Computed values

When In2Zn3S6 in P2/m, No. 10 is calculated with HSE06 hybrid DFT, the calculated min. direct gap is 2.80 eV. Experimentally, In2Zn3S6 (P3m1) has a band gap of 2.8 eV (optical absorption).

We ran PBEsol, quasi-harmonic to first order on ZrPtSi in Pnma and found that its direction-averaged linear CTE at room temperature from PBEsol is 7.8 ppm/°C, its DFT-PBEsol average linear TEC in the range 300–1000 K is 8.4 ppm/°C, its mode-averaged Grüneisen parameter at room temperature calculated with the PBEsol functional is 1.97 and its PBEsol thermal pressure coefficient at room temperature is 4.61 MPa/K.

When AgRhS2 in P-3m1 is calculated with r2SCAN meta-GGA, the ΔEf is -0.4 eV/atom.

We ran HSE06 hybrid DFT on AlZrF7 in Cmme and found that its calculated min. direct gap is 7.95 eV.

We ran PBEsol, at 300 K with vibrations on ZnLi4P2 in R-3m, No. 166 and found that its vibrationally corrected PBEsol equilibrium volume at room temperature is 14.41 Å3/atom.

We ran r2SCAN meta-GGA on α-ZrNCl in Pmmn, No. 59 and found that its minimum CB to CB+1 separation ΔE_min around the CBM is 1.06 eV, its smallest separation ΔE_min to the next band for near-edge hole states is 0.95 eV, its abs(Ec↑ − Ec↓) is 0.00 eV, its splitting between the spin-up and spin-down valence band maxima is 0.00 eV and its r²SCAN mean in-plane hole mass is 0.49 m_0.

When CsBr2Cl in Pnma, No. 62 is calculated with r2SCAN+rVV10, the density is 3.85 g cm⁻³, the ΔE vs. competing phases is -8 meV per atom and the cohesive energy (E_coh) is 2.49 eV/atom.

We ran DD-r2SCANH on NaBH4 in P42/nmc and found that its calculated band gap is 9.7 eV.